{"formula": "Ca5InSi2", "sg": "Fmmm", "case": "neutral In-on-Si antisite, 32-atom cell", "xc": "r2SCAN meta-GGA", "greatest distance moved by any host atom [Å]": 0.164}
{"formula": "hexagonal Cr₂N", "experiment": "volume = 9.97 Å³/atom (diffraction)", "xc": "DFT (PBEsol)", "mean atomic volume [Å³/atom]": 9}
{"formula": "CaLa₂CoO₆", "sg": "No. 148", "case": "neutral F interstitial defect, 30-atom host supercell", "xc": "HSE06 hybrid DFT", "total spin moment ms of the cell [μB]": 2, "largest on-site spin moment [μB]": 1.022}
{"formula": "Fe₃Al₂Si₃", "sg": "No. 2", "case": "Al-site Nb (15-fold site), sublattice concentration 1/8", "xc": "r2SCAN meta-GGA", "total spin moment ms of the cell [μB]": 2, "largest on-site spin moment [μB]": 0.917}